DFT results

Compound  Symmetry  System  experimental value  Theory  Computed direct gap E_g,dir [eV]
ordered AlP₀.₅As₀.₅  P4̄m2, #115  [001]–[110] shear strain: +1.5%  -  PBE+D3  1.413
C₆GeSi₅  P31m, #157  (101̄0) in-plane biaxial strain of +1%  -  DFT-PBE  2.311
MgS  F4̄3m, #216  -  -  r2SCAN0  5.602
rhombohedral LaGaO3  R-3c  -  LaGaO3 (orthorhombic perovskite, Pnma): band gap = 4.4 eV  DFT-PBE  3.474
AlSc2N3  P-3m1  -  -  GW (G0W0@PBEsol)  3.013
ClTl  Fm3̄m, #225  [110]–[001] shear strain: +1.5%  unstrained ClTl (Pm-3m): smallest direct gap = 3.42 eV  DFT-PBE  2.541
AlGaNP  Pmc2₁, #26  +1.5% (001) biaxial strain, out-of-plane dimension fixed  -  HSE06@PBE  1.047
AlInO₃  Cm, #8  (010) in-plane biaxial strain of -0.8%  -  DFT-PBEsol  2.173
rock-salt GaN  Fm-3m  +0.8% uniaxial strain along [111]  unstrained GaN (wurtzite, P63mc): band gap = 3.4 eV (optical)  HSE06@PBE  3.315
CSi  P3m1, #156  at p = 1.5 GPa  CSi (cubic, F-43m) at ambient pressure: smallest direct gap = 6.0 eV (300 K)  RPBE  2.890
ordered Ge₀.₅Si₀.₅O₂  Cmmm, #65  -  -  GW (G0W0@PBEsol)  5.727
LiNbO₃  C2/m, #12  (001) in-plane biaxial strain of +1%  unstrained LiNbO3 (R3c): smallest direct gap = 3.9 eV (single crystal, 298 K, direct transition)  HSE06@PBE  5.698
Ta3N5  Cmcm  -3% biaxial strain in the (001) plane, other dimensions held  -  HSE06@PBE  2.653
ordered SrHf₀.₅Zr₀.₅O₃  P2₁/c, #14  -  -  HSE06@PBE  5.827
YScInAlO6  R3  +3% uniaxial strain along [1-100], other dimensions held  -  DFT (LDA)  3.431
ordered Ta₀.₅Nb₀.₅VO₅  Amm2, #38  (001) in-plane biaxial strain of +3%  -  PW91  1.733
β-Sn3N4  P63/m  -  Sn3N4 (γ, spinel, Fd-3m): band gap = 1.55 eV  rSCAN  0.550
LiAgF4  P21/c  +3% uniaxial strain along [100]  -  PBE0@PBE  4.536
hexagonal Na₃Sb  P6₃/mmc, #194  at the lattice parameters of Na₃Bi  Na3Sb (hexagonal, P63/mmc): band gap = 1.1 eV (n-type photocathode)  DFT (LDA)  0.372
Nb₂O₅  Cmmm, #65  +1.6% [100] uniaxial strain  unstrained Nb2O5 (orthorhombic, Pbam): band gap = 3.5 eV  DFT-PBEsol  2.130
In2GaP3  Imm2  -  -  HSE06@PBE  1.627
Hf2N2S  Immm  -  -  HSE06@PBE  3.297
Ag₃I₂Na₃O₂  P4̄m2, #115  -  -  PBE0  3.544
NaLiBi2O6  R3  -  -  PBE0  2.337